Task: estimate the r²SCAN result for Si3C (space group R3m) (under uniaxial strain of -3% in the [0001] direction) (remark: doubtful: differences from other cells or methods may come from unequal k-meshes, smearings or other settings).
Answer: average volume per atom 14.6 A^3/atom

Task: estimate the LDA result for ZrI5 (space group Cmcm).
Answer: average volume per atom 35.7 A^3/atom

Q: What does PBE give for AgCu3O2 (space group R-3m)?
A: The average volume per atom is 14.8 A^3/atom.

Task: estimate the PBE result for Co3NiSi8 (space group Pm-3m) (-3% biaxial strain in the (110) plane).
Answer: average volume per atom 12.4 A^3/atom

Task: estimate the PET-OMat-S (machine-learned potential) result for Au3In4Sn2 (space group P-3m1) (ordering with P-3m1 symmetry, 33% of pairs unlike).
Answer: average volume per atom 25.2 A^3/atom

As measured, CaS (Fm-3m) has a volume of 23.03 Å³/atom (diffraction).
Q: What does optB88-vdW give for rock-salt calcium monosulfide (space group Fm-3m)?
A: The average volume per atom is 23.1 A^3/atom.

Q: What does r²SCAN give for Pb5SnSe6 (space group P2/m) (ε_biax = +1.6% in the (010) plane)?
A: The average volume per atom is 29.8 A^3/atom.

Q: What does SevenNet-0 (machine-learned potential) give for HfSiC2 (space group P63mc)?
A: The average volume per atom is 12.8 A^3/atom.

Task: estimate the PET-OMAD-S (machine-learned potential) result for AgInBi2 (space group Immm) (+1% biaxial strain in the (001) plane).
Answer: average volume per atom 27.0 A^3/atom

Task: estimate the PBEsol result for Hf4S5TeSe2 (space group Cm).
Answer: average volume per atom 23.8 A^3/atom

In experiments on unstrained TiN (Fm-3m), the volume is 9.51 Å³/atom (diffraction).
Q: What does MEAM (force field) give for rock-salt TiN (space group Fm-3m) (-0.75% uniaxial strain along [110])?
A: The average volume per atom is 9.5 A^3/atom.

Q: What does PBEsol give for TaSiC2 (space group P3m1)?
A: The average volume per atom is 12.1 A^3/atom.

Task: estimate the PBE result for CaCdZn (space group Ima2) (+1.5% biaxial strain in the (001) plane).
Answer: average volume per atom 24.6 A^3/atom

Q: What does PBE+U give for NaNiVO4 (space group Cmcm)?
A: The average volume per atom is 12.1 A^3/atom.

Task: estimate the MACE-MPA-0 (machine-learned potential) result for Cu4OS (space group P-43m).
Answer: average volume per atom 16.5 A^3/atom

In experiments on ZrZn2 (Fd-3m), the volume is 16.86 Å³/atom (diffraction).
Q: What does PW91 give for C15 ZrZn2 (space group Fd-3m)?
A: The average volume per atom is 16.8 A^3/atom.